Simulation summary

Calculations on chalcopyrite CuBSe2 (+3% uniaxial deformation along [110], cell otherwise fixed) with r2SCAN yield a wavenumber of the lowest-lying optical phonon at the Brillouin zone centre (negative if imaginary) of 73.32 cm^-1, a ⟨ε_∞⟩ of 8.854 and a polarization-averaged long-wavelength refractive index of 2.975.

When unstrained Pd (Fm-3m) is measured, the volume is 14.71 Å³/atom (diffraction). With EAM (force field), we obtain for Pd (under biaxial strain of +1.6% in the (110) plane) a volume of 14.9 Å^3/atom.

With HSE06, we obtain for Cd4SSe3 (space group R3m) (+2% biaxial strain in the (0001) plane, other dimensions held) a wavenumber of the lowest-lying optical phonon at the Brillouin zone centre (negative if imaginary) of 31.57 cm^-1.

With PBEsol, we obtain for tetragonal CuZn2Ga (space group P4/mmm) a wavenumber of the lowest-lying optical phonon at the Brillouin zone centre (negative if imaginary) of 106.1 cm^-1.

With PBEsol+D3(BJ), we obtain for trigonal BaZrSb2O8 (space group P-3m1) a wavenumber of the lowest-lying optical phonon at the Brillouin zone centre (negative if imaginary) of -74.13 cm^-1, a ⟨ε_∞⟩ of 3.729, a polarization-averaged long-wavelength refractive index of 1.931 and a birefringence n_∥ − n_⊥ relative to the optic axis of -0.036.

With HSE06, we obtain for tetragonal TaRh2Ni (space group P4/mmm) an elastic stiffness c13 of 213.4 GPa, an elastic stiffness c33 of 419.1 GPa, an elastic stiffness c44 of 156.5 GPa, a Voigt-Reuss-Hill Poisson ratio ν_VRH of 0.299, a longitudinal wave velocity of the polycrystalline aggregate of 5.706 km s⁻¹ and a polycrystalline shear wave velocity of 3.054 km s⁻¹.

Calculations on RbAuSeTe2 (space group C2/c) with PBEsol yield a hole conductivity effective mass (directional harmonic mean) of 0.465 m_e, an arithmetic mean of the Voigt and Reuss shear moduli of 5.82 GPa, a Young's modulus E in the Hill approximation of 15.65 GPa, a Voigt-Reuss-Hill Poisson ratio ν_VRH of 0.344 and a longitudinal wave velocity of the polycrystalline aggregate of 1.991 km s⁻¹.

With r2SCAN, we obtain for tetragonal Zr3In2Ga (space group P4/mmm) an e-ph resistivity at 300 K (I ∥ ab) of 13.84 uOhm cm, a phonon contribution to the c-axis resistivity at 300 K of 56.49 uOhm cm, a total EPC strength λ of 0.340 and an electronic mean free path at T = 300 K of 7.710 nm.

Calculations on SrH2PbO2BrCl (space group Cm) (+3% uniaxial strain along [100]) with HSE06 yield a calculated minimum vertical band gap of 4.369 eV.

Calculations on C54-TiSi2 (+2.4% axial strain in the [100] direction) with rSCAN yield an electronic DOS in a window of about ±0.2 eV centered on the Fermi energy of 0.342 states/eV per atom.

With r2SCAN, we obtain for ScInGa2N4 (space group I-4) (remark: without LO-TO splitting) an ω_max(Γ) of 642 cm^-1.

With HSEsol, we obtain for triclinic AgC2S2O6F6 (space group P-1) a calculated band gap of 0.00 eV.

Calculations on SrLaPd2Sb2 (space group P-3m1) with PBEsol yield a volume of 25.6 Å^3/atom.

Calculations on tetragonal Cu2InGaSe4 (space group I-42m) with PET-OMat-S (machine-learned potential) yield a formation enthalpy of -0.45 eV per atom.

Calculations on rhombohedral NaNbS3 (space group R-3) with SOGGA11 yield a K_0 of 37 GPa.

With r2SCAN, we obtain for ErSF (space group P4/nmm) (remark: not the ground state) a magnetization M of 0.99 μB per atom.

With r2SCAN, we obtain for rhombohedral Lu2AgC (space group R-3m) a crystallographic density D_x of 10.14 g/cm^3, a mean nearest-neighbor separation of 2.571 Å, a lattice parameter along the a axis of 3.541 Å, a c of 21.24 Å and an average Lu-site bond length (3 nearest neighbors) of 2.412 Å.

With PBEsol, we obtain for tetragonal NaCaBN2 (space group I-4m2) (remark: doubtful) a hole conductivity effective mass (directional harmonic mean) of 3.602 m_e.

With HISS, we obtain for trigonal CaScCu2Pb2 (space group P-3m1) a wavenumber of the lowest-lying optical phonon at the Brillouin zone centre (negative if imaginary) of 55.52 cm^-1.

With PBEsol, we obtain for orthorhombic BaPt2P4 (space group Immm) a resistivity ρ at 300 K of 19.1 uOhm cm.

With r2SCAN, we obtain for rhombohedral AgLiSn2Br6 (space group R3) (in the unit cell of NaLiSn2Br6) a wavenumber of the lowest-lying optical phonon at the Brillouin zone centre (negative if imaginary) of 34.07 cm^-1, a ⟨ε_∞⟩ of 4.075, a polarization-averaged long-wavelength refractive index of 2.019 and a birefringence n_∥ − n_⊥ relative to the optic axis of -0.032.

With LDA, we obtain for tetragonal Sc2VZn (space group P4/mmm) (remark: not the ground state; doubtful) a calculated band gap of 0.00 eV.

Calculations on triclinic Ga4AlAs2N3 (space group P1) with r2SCAN yield an average nearest-neighbor distance around As (CN = 4) of 2.384 Å.

With PET-OMAD-S (machine-learned potential), we obtain for AgAlSiSe4 (space group I-4) a volume of 23.7 Å^3/atom.